DFT results

According to r2SCAN on r2SCAN+rVV10 geometries, an F atom (bonded to C; one of 3 alike) of intact adsorbed CF3COOH on non-crystalline HfO2 carrying 6.7 OH per nm² of surface (adsorbed at an areal density of 0.84/nm²) (remark: one small patch, and a learned potential made the glass; at best metastable, as a reacted form is lower; a bond of the surface opens) has a F Bader charge (ground state) of -0.66 e, a QTAIM charge of F in the presence of the core hole, including the hole's charge of 0.07 e and an adsorbate's uptake of Bader electrons in response to core ionisation (overstates the charge transfer) of 0.14. According to DFT (r2SCAN), an O atom (bonded to 4 In; 3.88 Å from the defect) (the higher in shift of 2 such) at interstitial H (charge -1; as a hydroxyl; nearest metals In at 2.6 Å, In at 2.7 Å, In at 2.8 Å, In at 2.9 Å and In at 3.0 Å) in amorphous-phase In2O3 (remark: not checked against measurements; a learned potential made the glass; metals trap two of the electrons, and in HSE06 such forms are almost never as stable as charge +1; includes a lasting rearrangement of the glass; without the cell's charged background, about 0.2 eV higher per unit of positive charge; with the core hole its sign may differ) has an initial-state contribution to the O 1s binding energy shift from the average over O atoms in the defect-free film of 0.21 eV and an initial-state chemical shift of the O 1s XPS binding energy from the same atom's defect-free value of 0.43 eV. According to r2SCAN+rVV10, the etch step F2(g) → F (on a further Si and a further Si) + F (on a further Si), with the surface's Si-Si parted (the first reaction of F2 near the Si-O back bond of (*O)2(*SiF)SiF; O inserted in two of its back bonds) on Si(100)-(2×1):F with one F per dimer atom (1.18 nm² surface cell) (remark: its k-points omit Γ, so the gap may be too wide) has a slab HOMO energy vs. vacuum before the reaction step of -6.79 eV and a LUMO level of the slab before the etch step (E_vac = 0) of -5.24 eV. According to DFT (r2SCAN), full-Heusler LiRhGa2 has an a-axis length of 6.0073 angstrom. Experiment gives it a = 6.007 Å (diffraction).